crystal, symmetry, case, measured, functional, remark, result
simple cubic germanium, "Pm-3m, cubic", -, -, r2SCAN, -, density of states within about 0.2 eV of the Fermi energy 0.437 states/eV per atom; Fermi velocity averaged over the Fermi surface 14.54 10⁵ m/s
PtNiGe2(100) surface, "Pmn2_1, orthorhombic", 3.6 Å thick, -, PBE, -, density of states within about 0.4 eV of the Fermi energy 0.476 states/eV per atom
C49 zirconium disilicide(001) surface, -, 9.1 Å thick, ZrSi2 (Cmcm): work function = 3.95 eV, LDA, -, workfunction 4.57 eV
Na3As-type sodium antimonide(0001) surface, -, 14.2 Å thick, "bulk Na3Sb (α, P63/mmc): band gap = 1.1 eV", WC, -, calculated band gap Eg 0.59 eV
CdZnTeSe, "R3m, rhombohedral", -, -, Stillinger-Weber (force field), -, mean atomic volume 27.8 Å3/atom
Al2O3, R3m, "(11-20) surface, 9.0 Å film", -, PBE+D3, -, E_vac − E_VBM 6.68 eV
LiGaO2 (lithium gallium oxide), "Pna2_1, orthorhombic", -, -, LDA, doubtful: it includes the strain energy of another functional's geometry, formation energy per atom -2.22 eV per atom
CuTe (copper(II) telluride), "Fm-3m, cubic", "(110) face, 3.8 Å thick", -, LDA, -, workfunction 5.24 eV
InGaS2, R3m, "sheet, 3 layers", -, PBE+D3(BJ), doubtful, electron affinity (EA) 5.10 eV
Ga2AlNAs2, Pm, "neutral Al vacancy (next to 4 As), 24-atom cell, from the pure elements", -, r2SCAN+rVV10, doubtful: it includes the strain energy of another functional's geometry, defect formation enthalpy ΔHf 2.90 eV
CrNiTe2, -, "(11-20)-oriented film, approx. thickness 8 Å, S instead of the outermost Te", -, PBE, doubtful, mean distance to the closest neighbouring atom 2.385 Å; height difference Δz between the highest and lowest atoms 6.974 Å; shortest interatomic distance between a substituted site and the remainder of the film 2.221 Å
Bi3SbSn4O14, "R-3m, rhombohedral", -, -, SevenNet-0 (machine-learned potential), -, bulk modulus B0 154 GPa
HfMoP2, "Imm2, orthorhombic", -, -, PBEsol, -, formation energy per atom -1.01 eV per atom
InAl2P3(010) surface, "Imm2, orthorhombic", 17.8 Å thick, -, PBE+D3(BJ), -, electron affinity (EA) 4.55 eV
monoclinic HfO2, P21/c, "(010) surface, 7.7 Å film", "bulk HfO2 (monoclinic, P21/c): smallest direct gap = 5.61 eV (powder, 300 K, diffuse reflectance)", HSE06@PBE, -, calculated smallest valence-to-conduction band gap at the same k-point 3.406 eV
ordered GeS0.5Se0.5, -, 2D sheet, -, PBEsol, -, E_vac − E_VBM 4.44 eV
Pb2Pd3As, "R-3m, rhombohedral", -, -, r2SCAN+rVV10, -, density of states within about 0.4 eV of the Fermi energy 0.339 states/eV per atom
bcc iron(001) surface, -, 4.2 Å thick, -, PBE, -, density of states within about 0.2 eV of the Fermi energy 1.166 states/eV per atom; spin polarisation near the Fermi level -69.21 %; largest single-site spin moment (m_max) 3.043 μ_B
InI, Cmcm, "(010) surface, 18.6 Å film", -, PBEsol, -, E_vac − E_VBM 4.54 eV
rock-salt NbC, Fm-3m, "(001) surface, 4.4 Å film", NbC (Fm-3m): work function = 3.8 eV, PBE, -, workfunction 3.36 eV
Ta2NbP3, -, "(10-10)-oriented film, thickness ≈ 10 Å, indexed as {11-20} in the underlying hexagonal cell, Mo substituted for the outermost Ta", -, r2SCAN+rVV10, -, workfunction 4.53 eV
SnSSe, "Pmn2_1, orthorhombic", -, -, PBE+D3(BJ), -, me* 0.28 m0
MnNiP2S6, C2, -, -, rev-vdW-DF2, -, mean interlayer distance 6.359 Å
anti-litharge cuprous iodide, -, "2D sheet, 1-layer-thick film", -, LDA, doubtful, harmonic average of the effective mass of holes over crystal directions 0.684 m0
ordered Zr0.5Ti0.5Si(010) surface, "P2_1/m, monoclinic", 5.5 Å thick, -, PET-MAD-S 1.6 (machine-learned potential), -, γ_surf 1.97 J/m^2
ordered Ge0.5Si0.5O2, "P2_1/c, monoclinic", -, -, HSE06@PBE, -, calculated band gap Eg 4.56 eV
cubic argentous oxide, "Pn-3m, cubic", -, volume = 17.98 Å³/atom (diffraction), LDA, -, mean atomic volume 17.0 Å3/atom
Ta4NbMo3C6, "Pm, monoclinic", -, -, PBEsol, -, formation energy per atom -0.44 eV per atom
phenacite-type germanium(IV) nitride, -, "neutral vacancy on the N sublattice (site 2 of 2), calculated in a cell of 28 atoms", -, PBE, -, mean radial displacement of the defect's first coordination shell (positive outward) -0.101 Å; largest displacement magnitude among host-lattice atoms 0.103 Å
Fe5PtNi4(110) surface, "Pmmm, orthorhombic", 8.4 Å thick, -, r2SCAN, -, net magnetization 1.82 μ_B/atom
ordered Cd0.5Hg0.5I2, "P-4m2, tetragonal", "substitutional Te impurity at the I site (next to 2 Cd), Te doping level: 12.5%", -, HSE06@PBE, doubtful, net spin magnetisation per cell 1 μ_B; largest single-site spin moment (m_max) 0.324 μ_B
InSb (indium(III) antimonide), -, "(110) face, 4.6 Å thick", "electron affinity = 4.59 eV (single crystal, (110) face, photoelectric threshold minus gap)", WC, -, electron affinity (EA) 3.57 eV